Simulation summary

1. osbornite (NTi): DFT-PBEsol highest zone-centre vibration of the computed cell 559.7 cm⁻¹, Poisson's ratio (Hill average) 0.241, longitudinal speed of sound in a polycrystal 9.982 km/s, transverse speed of sound in a polycrystal 5.832 km/s, elastic Debye temperature 915.5 K [observed: Poisson's ratio = 0.22, longitudinal speed of sound = 9.4 km/s (Brillouin scattering), transverse speed of sound = 5.72 km/s (Brillouin scattering), Debye temperature = 636 K (B1, calorimetric, computed per mole of metal atoms, not per mole of all atoms, low-temperature specific heat)]
2. SeTeZn2 [P-4m2, #115]: DFT (LDA) energy of mixing from ZnSe and ZnTe in the F-43m structure 24.56 meV/atom
3. InN3ScY [P3m1, #156]: PET-MAD-S 1.6 (machine-learned potential) formation energy -1.37 eV per atom
4. OSSn [P2_13, #198]: DFT (LDA) volume 15.2 Å³ per atom